Simulation summary

At the r2SCAN+D3(BJ)-ATM level, CdI2-type PtSe2 (-2.4% strain applied along the [1-100] axis) (remark: doubtful: it relaxed to a cell whose proportions differ from the given one's by over 8%) shows a cell volume per atom of 21.6 A^3/atom. In the lab, unstrained PtSe2 (P-3m1) shows a volume of 20.18 Å³/atom (diffraction).